Computed values

Q: What does PBEsol give for Al8N2P4SbAs (Amm2) (-2.25% uniaxial strain along [001], other dimensions held)?
A: The DOS within ~0.4 eV of EF is 0.075 states/eV per atom, the E_strained − E_unstrained is 3.467 meV atom⁻¹ and the tension-positive uniaxial stress is -2.636 GPa.

Q: What does PBEsol give for intermetallic MgHfZrAg (No. 99)?
A: The wavenumber of the lowest-lying optical phonon at the Brillouin zone centre (negative if imaginary) is 97.82 cm⁻¹, the R(589 nm) is 61.54 %, the real part of the complex refractive index at 589 nm is 2.838, the k at 589 nm is 3.846, the real part of the complex refractive index at 193 nm is 1.177 and the k at 193 nm is 1.942.

Q: What does LDA give for hafnium tantalum zirconium germanide (HfTaZr2Ge2) (No. 99)?
A: The DOS within ~0.2 eV of EF is 0.627 states/eV per atom.

Q: What does r²SCAN+rVV10 give for Au3AsSeS2 (Cm)?
A: The enthalpy of formation is -0.03 eV atom⁻¹.

Task: estimate the PBEsol result for In5BAs6 (No. 6).
Answer: wavenumber of the lowest-lying optical phonon at the Brillouin zone centre (negative if imaginary) 31.26 cm⁻¹, R(589 nm) 39.66 %, real part of the complex refractive index at 589 nm 3.920, k at 589 nm 1.335, real part of the complex refractive index at 193 nm 1.024 and k at 193 nm 2.391

Q: What does vdW-DF2 give for mercury telluride (No. 194) (at 4 GPa)?
A: The average electron speed at the Fermi level is 2.885 10⁵ m/s.

Task: estimate the rev-vdW-DF2 result for antimony pentachloride (No. 194).
Answer: enthalpy of formation -0.77 eV atom⁻¹

Task: estimate the PBEsol result for intermetallic SrIr3Al2 (No. 191).
Answer: wavenumber of the lowest-lying optical phonon at the Brillouin zone centre (negative if imaginary) -97.42 cm⁻¹

Q: What does WC give for intermetallic CrIr5 (No. 65) (uud state)?
A: The largest single-site spin moment (m_max) is 0.596 μ_B.

When PbSnO3 (Fd-3m) is measured, the volume is 15.39 Å³/atom (diffraction).
Q: What does PBEsol give for PbSnO3 (R3c) (remark: doubtful)?
A: The average volume per atom is 13.6 Å3/atom.

As measured, unstrained SnO (P4/nmm) has a band gap of 0.7 eV.
Q: What does MVS give for α-tin monoxide (No. 129) (under uniaxial strain of +2.4% in the [110] direction) (remark: doubtful: the gap is so narrow that the bands may be crossed or inverted)?
A: The theoretical bandgap energy is 0.14 eV.

Task: estimate the r2SCAN result for intermetallic Cu8Al (No. 139).
Answer: theoretical bandgap energy 0.00 eV

Task: estimate the r2SCAN result for intermetallic PdCuSn4 (No. 123).
Answer: DOS within ~0.2 eV of EF 0.344 states/eV per atom, GH 16.87 GPa, Hill-averaged Young's modulus 47.34 GPa, elastic stiffness c11 100.1 GPa, elastic stiffness c12 80.03 GPa and elastic stiffness c13 63.09 GPa

Task: estimate the MACE-MPA-0 (machine-learned potential) result for Th4N2Sb2SO (No. 21).
Answer: wavenumber of the lowest-lying optical phonon at the Brillouin zone centre (negative if imaginary) 38.64 cm⁻¹

Task: estimate the LDA+U result for hafnium zirconium tin oxide (HfZrSn2O8) (No. 89).
Answer: theoretical bandgap energy 2.90 eV

Task: estimate the r²SCAN+SOC result for zirconium iridium antimonide (ZrIrSb) (No. 189).
Answer: enthalpy of formation -0.74 eV atom⁻¹